r2SCAN+rVV10 predicts that the (001) surface of MnGa2Se4 (P-42m) (ending in half a plane of Mn over 2 Se) has an outer atoms move out from slab middle (Mn) of -2.62 Å. In experiments on MnH10C8O12 (P-1), the volume is 9.78 Å³/atom (298 K, diffraction). r2SCAN+U+rVV10 gives MnH₁₀C₈O₁₂ (P1̄, #2) a volume of 9 Å³/atom. r2SCAN with HSE06 band edges predicts that a Ni antisite on the Sb site in AgNiSbS₃ (P2₁2₁2₁, #19) has a transition level above valence band (0/-1) of 0.95 eV and a transition level below conduction band (0/-1) of 0.77 eV. r2SCAN+rVV10 predicts that a Ba₂NCl(101̄1) slab (R3̄m, #166) (terminated by half a layer of Cl over Ba) has a tensile surface stress averaged over directions of 1.0 N/m.